DFT results

In the lab, Cu2CoSnS4 (I-42m) shows a Young's modulus of 58.9 GPa (polycrystal, 97% dense, from ultrasonic speeds of sound). Within DFT (r2SCAN), Cu₂CoSnS₄ [No. 121] is found to have a shear modulus of 33 GPa and a Young's modulus of 86 GPa.

Within HSE06, with r²SCAN's spin-orbit correction, CaBi₂Se₄ [No. 166] is found to have a calculated band gap in the photodiode of 0.84 eV.

Within r²SCAN, without spin-orbit coupling, over all directions, Ba(N3)Cl [P21/m] is found to have an electron effective mass of 1.04 electron masses.

LuMoO₄ [No. 2] was studied in r²SCAN0, where its calculated least direct gap equals 3.04 eV, its density equals 7.47 g/cm³ and its energy above competing phases equals 107 meV/atom.

Within DFT (r2SCAN), MnFe2Sn3 [Cmmm] is found to have a formation energy of 0.0 eV per atom.

Within DFT (r2SCAN), LiZr₂Rh₃ [No. 123] is found to have a magnetic moment of 0.0 μB per atom.

HfSb [No. 63] was studied in DFT (r2SCAN), where its bulk modulus equals 105 GPa.

Within DFT (r2SCAN), Na9ScMo6O24 [R-3] is found to have a calculated band gap of 4.6 eV.